TaW2MoS8 (space group P3m1) by PBE+D3(BJ) → average DOS within approximately ±0.4 eV of the Fermi level 0.174 states/eV per atom
Ni (space group Fm-3m) by PBEsol → bulk modulus B 228 GPa [expt.: bulk modulus 190 GPa (polycrystal, 300 K)]
CeMgBiSb (space group P4/nmm) by PET-OMat-S (machine-learned potential) → bulk modulus B 48 GPa
HfWTi2O8 (space group P-4m2) by CHGNet 0.3.0 (machine-learned potential) → lowest Γ-point phonon frequency excluding acoustic modes (imaginary reported as negative) -193.2 1/cm
TeO2 (space group P43212) by PBEsol → single-crystal elastic constant C44 31.35 GPa [expt.: C44 26.5 GPa (tetragonal, single crystal, 298 K)]
NiCoSi₄ (space group R-3m), under biaxial strain of -0.8% in the (0001) plane by GFN1-xTB (tight binding) → cell volume per atom 14.1 Å³/atom
rhombohedral Sb, -2% uniaxial strain parallel to [11-20] by PBEsol → cell volume per atom 29.7 Å³/atom [expt.: unstrained Sb (R-3m): volume 30.20 Å³/atom (diffraction)]
ordered Ta₀.₅Nb₀.₅ (space group Cmmm), under +2.25% shear between [010] and [001] by r2SCAN → average DOS within approximately ±0.2 eV of the Fermi level 1.345 states/eV per atom, mean carrier speed at the Fermi energy 5.505 10⁵ m/s, strain energy per atom 1.644 meV atom⁻¹, shearing stress (τ) 1.356 GPa
GaB3N2P2 (space group P-6m2) by r2SCAN+rVV10 (remark: doubtful: it includes the strain energy of another functional's geometry) → formation energy from the elements 0.06 eV atom⁻¹
W₂NbS₃Se₃, freestanding sheet by PBE (remark: doubtful) → workfunction 5.79 eV
AlFe (space group Pm-3m), under biaxial strain of -1% in the (001) plane by PBE → cell volume per atom 11.9 Å³/atom [expt.: unstrained AlFe (Pm-3m): volume 12.32 Å³/atom (diffraction)]
alpha-quartz SiO2 (space group P3221) by PBEsol (remark: without LO-TO splitting) → top zone-centre optical mode 1140 1/cm [expt.: highest zone-centre phonon 1157 cm⁻¹ (1.5 K, infrared reflectivity fit)]
WMoO6 (space group P21) by PBE (remark: doubtful) → hole eff. mass (directional harmonic avg.) 1.680 m₀
VTa₂C₂ (space group R-3m) by PW91 → DOS at the Fermi level 0.338 states/eV per atom
Fe₃K₂Rb₃O₆ (space group I-42d) by PBE+U → formation energy from the elements -1.58 eV atom⁻¹
ordered W₀.₅Mo₀.₅S₂ (space group P-6m2), under biaxial strain of +1.5% in the (0001) plane by GFN1-xTB (tight binding) (remark: doubtful: it relaxed to a cell whose proportions differ from the given one's by over 8%) → strain energy per atom 5.034 meV atom⁻¹, mean in-plane normal stress in the tension-positive convention 3.036 GPa